Within DFT-PBEsol, CsCu2Cl3 (space group Cmcm) (+4.5% biaxial strain in the (001) plane, other dimensions held) is found to have an electron effective mass of 0.42 m₀.

Within DFT-PBE, CoNbO₆Sc₂ (space group C2/m, No. 12) is found to have a Nb-site bond length averaged over the 6 nearest neighbours of 2.011 Å.

Within optB88-vdW, In2GaAl3P6 (space group P-4m2) (-2% biaxial strain in the (110) plane) (remark: doubtful) is found to have an electron effective mass of 0.31 m₀.

Experimentally, unstrained BaB6 (Pm-3m) has a volume of 11.11 Å³/atom (diffraction). BaB₆ (barium boride) (space group Pm3̄m, No. 221) (+3% biaxial strain in the (111) plane) was studied in AM05, where its volume per atom equals 11.4 Å³ per atom.

Within DFT-PBE, Nb2TiRe (space group P2/m) (+1.2% biaxial strain in the (001) plane) is found to have a volume per atom of 16.9 Å³ per atom.

Within DFT-PBE, AlBAs2 (space group R3m) (on the lattice of AlBP2) is found to have an avg. NN distance rNN of 2.106 Å and an average distance from the As site to its first coordination shell of 2.149 Å.

BiNbO₆Pb₂ (space group P4/mmm, No. 123) was studied in DFT-PBE, where its volume per atom equals 15.7 Å³ per atom.

Within DFT-PBE, F₂P₂PtRh (space group P3m1, No. 156) (at 1.5 GPa) is found to have an average DOS within approximately ±0.2 eV of the Fermi level of 0.383 states/eV per atom.

Experiment gives unstrained La2O3 (Ia-3) a volume of 18.62 Å³/atom (diffraction). hexagonal lanthanum(III) oxide (space group P3̄m1, No. 164) (+1% uniaxial strain along [0001]) was studied in SevenNet-l3i5+D3(BJ) (machine-learned potential), where its volume per atom equals 16.3 Å³ per atom.

Within SevenNet-0 (machine-learned potential), Mn₆N₂PtRu (space group P4/mmm, No. 123) is found to have an enthalpy of formation of -0.23 eV/atom.

Within DFT-r2SCAN, CaPbTi2O6 (space group P4/mmm) (on the lattice of SrPbTi2O6) is found to have a calculated band-gap energy of 2.29 eV.

MoReS₈W₂ (space group P6̄m2, No. 187) (+4.5% shear strain between [1-100] and [0001]) was studied in PBE+D3(BJ), where its avg. NN distance rNN equals 2.400 Å, its shortest W–X distance (X in the first shell) equals 2.405 Å and its distance from tungsten to the furthest atom in its first coordination sphere equals 2.411 Å.